DFT results

## NaF5 (I4_1/amd, #141), at 5 GPa
SG4 results
calculated smallest direct gap: 1.056 eV

## TiRuO3 (R3c, #161)
ωB97X results
calculated smallest direct gap: 5.913 eV

## Li2HgGeTe2S2 (C2, #5)
hybrid DFT (HSE06) results
calculated smallest direct gap: 1.958 eV

## La3AsS3 (P2_1/m, #11), +1.6% uniaxial strain along [001]
SCAN0 results
calculated smallest direct gap: 1.744 eV

## Mg3SnSi2O8 (C2/m), +1% biaxial strain in the (100) plane
GW (G0W0@HSE06) results
calculated smallest direct gap: 4.668 eV

## indium sesquioxide (C2/m, #12), -3% biaxial strain in the (001) plane
GW (G0W0@r2SCAN) results
calculated smallest direct gap: 1.994 eV
experiment: unstrained In2O3 (bixbyite, Ia-3): band gap = 2.9 eV

## Cd3MgZn2Se5Te (Cm, #8)
mTASK results
calculated smallest direct gap: 2.558 eV

## pyrite-type GeN2 (Pa-3, #205), -2% uniaxial strain along [111]
GW (G0W0@r2SCAN) results
calculated smallest direct gap: 4.839 eV
median energy of the optical transitions: 10.40 eV

## C4H5BrIN3 (P-1, #2)
rVV10 results
calculated smallest direct gap: 1.960 eV

## C6N4 (P21/c), +1.6% biaxial strain in the (010) plane
PBEsol+D3(BJ) results
calculated smallest direct gap: 2.129 eV

## GeClI (Pnma, #62), on the lattice of SnClI
rev-vdW-DF2 results
calculated smallest direct gap: 2.194 eV

## C5H12N2S (P21/c), at 1 GPa
GW (G0W0@PBEsol) results
calculated smallest direct gap: 6.406 eV

## CsCN5O2 (Cc, #9)
evGW0@PBEsol results
calculated smallest direct gap: 7.015 eV

## CdHgZn3Se5 (Imm2, #44), +3% biaxial strain in the (001) plane, other dimensions held
HSE03 results
calculated smallest direct gap: 1.124 eV

## hafnium molybdate (P-3m1, #164)
HSE06+D3 results
calculated smallest direct gap: 4.937 eV
hole mass (harmonic mean over directions): 4.160 m_e

## mercury indium sulfide (I-4, #82)
DFT (r2SCAN) results
calculated smallest direct gap: 1.553 eV
experiment: HgIn2S4 (Fd-3m): smallest direct gap = 1.75 eV (optical reflection)

## carbon tetraiodide (Fdd2, #43)
DD-PBE0 results
calculated smallest direct gap: 2.244 eV

## La4GeZrO10 (Amm2, #38), on the lattice of La4HfZrO10
DFT (LDA) results
calculated smallest direct gap: 2.962 eV

## MgCdZn4Te6 (P3m1, #156)
hybrid DFT (HSE06) results
calculated smallest direct gap: 1.859 eV

## antimony tritelluride (R-3c, #167), -1% uniaxial strain along [1-100]
DFT (LDA) results
calculated smallest direct gap: 0.464 eV

## monoclinic hafnium dioxide, +4.5% shear strain between [010] and [001]
hybrid DFT (HSE06) results
calculated smallest direct gap: 5.798 eV
hole mass (harmonic mean over directions): 2.515 m_e
energy relative to the unstrained cell: 7.589 meV/atom
shear stress: 4.699 GPa
experiment: unstrained HfO2 (monoclinic, P21/c): smallest direct gap = 5.61 eV (powder, 300 K, diffuse reflectance)

## Sn3P4 (P-43m), +1.6% biaxial strain in the (111) plane, other dimensions held
DD-RSH-CAM results
calculated smallest direct gap: 1.280 eV
median energy of the optical transitions: 4.037 eV

## C8H26Al2N4 (P-1), at 4.5 GPa
DFT (LDA) results
calculated smallest direct gap: 3.694 eV

## C7H8P4Te (P2_1, #4)
DD-RSH-CAM results
calculated smallest direct gap: 1.372 eV